{"compound": "tetragonal Ir3NiSi2", "space_group": "P-4m2, no. 115", "method": "r2SCAN", "a-axis lattice constant [Å]": 3.920, "lattice parameter c [Å]": 5.559, "crystallographic density Dx [g/cm3]": 13.44, "average nearest-neighbor distance [Å]": 2.401}
{"compound": "Rb2LiCrH6", "space_group": "P-3m1", "method": "mTASK", "maximum spin magnetic moment on a single atom [μ_B]": 3.292}
{"compound": "tetragonal CoNi5Cu4", "space_group": "P4/mmm, no. 123", "method": "vdW-DF-C09", "remark": "doubtful", "degree of spin polarisation around EF [%]": -34.47}
{"compound": "orthorhombic NbCr2InB4", "space_group": "Pmmm, no. 47", "method": "PET-OMat-S (machine-learned potential)", "volume per atom [A^3/atom]": 10.5}
{"compound": "rhombohedral Pd2Se3", "space_group": "R-3m, no. 166", "method": "r2SCAN+rVV10", "crystallographic density Dx [g/cm3]": 7.875, "average nearest-neighbor distance [Å]": 2.525, "a-axis lattice constant [Å]": 3.703, "lattice parameter c [Å]": 23.96, "mean first-shell distance ⟨R⟩ for the Se site [Å]": 2.583}
{"compound": "trigonal Sr6IrO", "space_group": "P-31m, no. 162", "system": "same cell size and shape as Ba6IrO", "method": "r2SCAN", "average nearest-neighbor distance [Å]": 2.776, "mean bond length between the Sr site and its 2 nearest neighbours [Å]": 2.840}
{"compound": "tetragonal W5Cr4", "space_group": "I4/mmm, no. 139", "method": "SOGGA", "remark": "doubtful: it includes the strain energy of another functional's geometry", "heat of formation [eV atom⁻¹]": 0.09}
{"compound": "cubic Y3PbC", "space_group": "Pm-3m, no. 221", "system": "biaxially strained by +1.6% in the (110) plane", "method": "TM", "density of states within about 0.2 eV of the Fermi energy [states/eV per atom]": 0.485, "E_strain [meV atom⁻¹]": 6.659, "direction-averaged in-plane stress σip (positive for tension) [GPa]": 2.851}
{"compound": "tetragonal Ni4Cu3", "space_group": "I4/mmm, no. 139", "system": "same cell size and shape as Zn4Cu3", "method": "HSE12s", "remark": "doubtful: it relaxed to a cell whose proportions differ from the given one's by over 8%", "calculated bandgap energy [eV]": 0.00}
{"compound": "rhombohedral MnFe3", "space_group": "R-3m, no. 166", "method": "MEAM (force field)", "stiffness matrix element C44 [GPa]": 66.72, "Poisson's ratio (Hill)": 0.291, "isotropic aggregate VP [km/s]": 5.910, "transverse sound velocity vt of the polycrystalline aggregate [km/s]": 3.208, "Debye temperature from elastic constants [K]": 467.1}
{"compound": "cubic NbInF3", "space_group": "Pm-3m, no. 221", "system": "same cell size and shape as VInF3", "method": "r2SCAN+rVV10", "remark": "doubtful: a missing or small moment may come from starting with too little spin, or none", "density of states within about 0.4 eV of the Fermi energy [states/eV per atom]": 1.018}
{"compound": "Ag3P11", "space_group": "Cm", "system": "+2% biaxial strain in the (100) plane", "method": "MN15-L", "calculated bandgap energy [eV]": 1.20}
{"compound": "orthorhombic NbV3Mo2Si2", "space_group": "Pmm2, no. 25", "system": "ε_[010] = +0.5%, uniaxial", "method": "MACE-MPA-0 (machine-learned potential)", "E_strain [meV atom⁻¹]": 0.379, "axial stress under uniaxial loading (tensile positive) [GPa]": 1.672}
{"compound": "monoclinic ordered Cd0.8Zn0.2Se0.6S0.2Te0.2", "space_group": "C2, no. 5", "system": "Imm2 configuration, 20% heteroatomic pairs", "method": "Stillinger-Weber (force field)", "energy relative to the Imm2 ordering with 40% unlike pairs [meV atom⁻¹]": 4.753}
{"compound": "orthorhombic Sn2Si2CGe3", "space_group": "Cmm2, no. 35", "system": "[001]–[010] shear strain: +1.5%", "method": "r2SCAN", "density of states within about 0.2 eV of the Fermi energy [states/eV per atom]": 0.112, "E_strain [meV atom⁻¹]": 0.851, "shear stress [GPa]": 0.854}
{"compound": "triclinic C12H12Cl12", "space_group": "P-1, no. 2", "method": "LDA", "calculated bandgap energy [eV]": 4.23}
{"compound": "tetragonal Ta4Pt5Pd", "space_group": "P4/mmm, no. 123", "system": "ε_[100] = +1.5%, uniaxial", "method": "r2SCAN+rVV10", "volume per atom [A^3/atom]": 15.9}
{"compound": "rhombohedral Ga7P2As4Sb", "space_group": "R3m, no. 160", "method": "LDA", "calculated bandgap energy [eV]": 0.00}
{"compound": "V2Sn3Se10", "space_group": "C2/m", "method": "r2SCAN+D3(BJ)", "heat of formation [eV atom⁻¹]": -0.53}
{"compound": "orthorhombic Ca3AlNSb2", "space_group": "Immm, no. 71", "method": "PBEsol", "density of states within about 0.2 eV of the Fermi energy [states/eV per atom]": 0.122}
{"compound": "tetragonal KAlSe2", "space_group": "I4/mcm, no. 140", "method": "PET-MAD-S 1.6 (machine-learned potential)", "lowest ω_opt(Γ) (< 0 if imaginary) [cm^-1]": 79.50}
{"compound": "tetragonal BaWO4", "system": "[001]–[110] shear strain: +2.25%", "method": "HSE06", "calculated bandgap energy [eV]": 6.34}
{"compound": "cubic PtSbSe", "space_group": "P213, no. 198", "method": "HSE06", "remark": "doubtful: it includes the strain energy of another functional's geometry", "heat of formation [eV atom⁻¹]": -0.52}
{"compound": "monoclinic RhCu11", "space_group": "C2/m, no. 12", "method": "r2SCAN", "volume per atom [A^3/atom]": 11.7}
{"compound": "tetragonal FeAsO4", "space_group": "I41/a, no. 88", "system": "under an applied pressure of 6 GPa", "method": "HSE06", "maximum spin magnetic moment on a single atom [μ_B]": 4.226, "measured": "FeAsO4 (P21/c) at ambient pressure: ordered moment 4.01 μB (for Fe, 4.2 K, time-of-flight neutron powder diffraction)"}
{"compound": "K2FeRuO6", "space_group": "R3m", "system": "-1% uniaxial strain along [0001]", "method": "r2SCAN", "a-axis lattice constant [Å]": 5.226, "lattice parameter c [Å]": 17.07, "crystallographic density Dx [g/cm3]": 4.086, "average nearest-neighbor distance [Å]": 2.066, "minimum first-shell distance around Fe [Å]": 1.877, "longest center-to-vertex distance in the Fe coordination polyhedron [Å]": 1.880}
{"compound": "In2Y2B3N7", "space_group": "Imm2", "method": "HSE06", "calculated minimum vertical band gap [eV]": 1.026}
{"compound": "cubic Cr6GaP", "space_group": "Pm-3, no. 200", "method": "SevenNet-l3i5 (machine-learned potential)", "bulk modulus K [GPa]": 269}
{"compound": "monoclinic Ba4SbTe2I", "space_group": "P2, no. 3", "method": "PET-OMat-S (machine-learned potential)", "heat of formation [eV atom⁻¹]": -1.62}
{"compound": "hexagonal Xe", "space_group": "P63/mmc, no. 194", "system": "under an applied pressure of 6 GPa", "method": "GLLB-SC", "calculated minimum vertical band gap [eV]": 9.948, "measured": "Xe (fcc, Fm-3m) at ambient pressure: band gap 9.3 eV"}
{"compound": "C18H12", "space_group": "C2/c", "system": "at 1.5 GPa", "method": "HISS", "calculated bandgap energy [eV]": 3.22, "measured": "C18H12 (C2/c) at ambient pressure: optical gap 3.3 eV (20 K, transmission EELS)"}
{"compound": "GeSiC2", "space_group": "R3m", "method": "r2SCAN+rVV10", "a-axis lattice constant [Å]": 2.909, "lattice parameter c [Å]": 39.47, "crystallographic density Dx [g/cm3]": 4.296, "average nearest-neighbor distance [Å]": 1.842}